crystal & symmetry & case & measured & functional & volume [A^3/atom] \\
\hline
WHfCN & #156 & - & - & DFT (PBEsol) & 11.0 \\
SrPd2Ge2 & I4/mmm & - & - & MACE-MPA-0 (machine-learned potential) & 20.4 \\
Zn$_{2}$CdTe$_{3}$ & #21 & - & - & DFT (PBEsol) & 26.6 \\
CO$_{2}$ & #122 & - & CO2 (Pa-3): volume 14.82 Å³/atom (150 K, diffraction) & r2SCAN meta-GGA & 7.6 \\
In2AlGaAs4 & Pm & +1.5% biaxial strain in the (010) plane & - & PET-OMat-S (machine-learned potential) & 27.1 \\
marcasite-type RuAs2 & Pnnm & - & volume 16.61 Å³/atom (diffraction) & DFT (PBEsol) & 16.6 \\
NiPt$_{3}$Ge$_{2}$Si$_{2}$ & #6 & -1.5% isotropic strain within the (001) plane & - & PET-OMat-S (machine-learned potential) & 15.1 \\
GaTlZnO$_{4}$ & #160 & -1% strain applied along the [11-20] axis & - & PET-OMAD-S (machine-learned potential) & 12.2 \\
ordered PtGe$_{0.5}$Si$_{0.5}$ & #26 & - & - & DFT (PBE) & 16.2 \\
ordered Hf$_{0.5}$Zr$_{0.5}$O$_{2}$ & #65 & - & - & DFT (PBE) & 13.0 \\
WVS3Te & Pmn21 & - & - & optB88-vdW & 20.2 \\
Zn$_{8}$CdMgSe$_{10}$ & #156 & - & - & DFT (PBEsol) & 23.3 \\
Y$_{2}$GaInN$_{4}$ & #111 & -1.5% isotropic strain within the (100) plane & - & SevenNet-0+D3(BJ) (machine-learned potential) & 15.8 \\
orthorhombic AuTe₂I & Pmma & - & volume 30.24 Å³/atom (diffraction) & DFT (PBE) & 32.3 \\
InSc$_{2}$P$_{3}$ & #187 & - & - & r2SCAN meta-GGA & 20.0 \\
Hg$_{2}$BaSi$_{2}$Se$_{7}$ & #7 & +1% isotropic strain within the (001) plane & - & PET-MAD-S 1.6 (machine-learned potential) & 31.0 \\
Sn3SeTe2 & P-3m1 & - & - & PET-OMat-S (machine-learned potential) & 31.1 \\
PtHfS$_{2}$Se$_{2}$ & #156 & -1% strain applied along the [1-100] axis & - & r2SCAN+D3(BJ) & 22.2 \\
CuPb$_{2}$O$_{2}$Cl$_{2}$ & #139 & - & - & DFT-LDA & 17.2 \\
Al$_{2}$Ga$_{4}$P$_{3}$As$_{3}$ & #156 & - & - & DFT (PBEsol) & 21.5 \\
In$_{6}$AgNi$_{3}$ & #156 & -1.2% isotropic strain within the (11-20) plane & - & PET-MAD-S 1.6 (machine-learned potential) & 18.3 \\
W$_{2}$ScCuO$_{8}$ & #3 & - & - & DFT-LDA & 10.9 \\
hexagonal Na$_{3}$Sb & - & - & volume 29.48 Å³/atom (diffraction) & PET-OMAD-S (machine-learned potential) & 28.9 \\
VCuBr2F & P2/m & - & - & DFT (PBEsol) & 19.4 \\
ordered Hf$_{0.25}$Ti$_{0.75}$N & #12 & +3% isotropic strain within the (001) plane & - & r2SCAN meta-GGA & 10.5 \\
BiZrBaNaO$_{6}$ & #131 & - & - & MACE-MPA-0+D3(BJ) (machine-learned potential) & 14.9 \\
ordered Ge$_{0.625}$Si$_{0.375}$ & #156 & - & - & DFT (PBEsol) & 21.8 \\
NaLiFe2O4 & P2/m & - & - & DFT (PBE) & 9.6 \\
Cd$_{3}$SSe$_{2}$ & #8 & -1% strain applied along the [001] axis & - & r2SCAN meta-GGA & 27.6 \\
Mo2CoNiSi2 & R-3m & - & - & DFT (PBEsol) & 14.2 \\
Co$_{3}$RuSi$_{8}$ & #65 & at a pressure of 2.5 GPa & - & DFT (PBE) & 13.2 \\
Al$_{2}$ScBN$_{4}$ & #156 & - & - & r2SCAN meta-GGA & 10.3 \\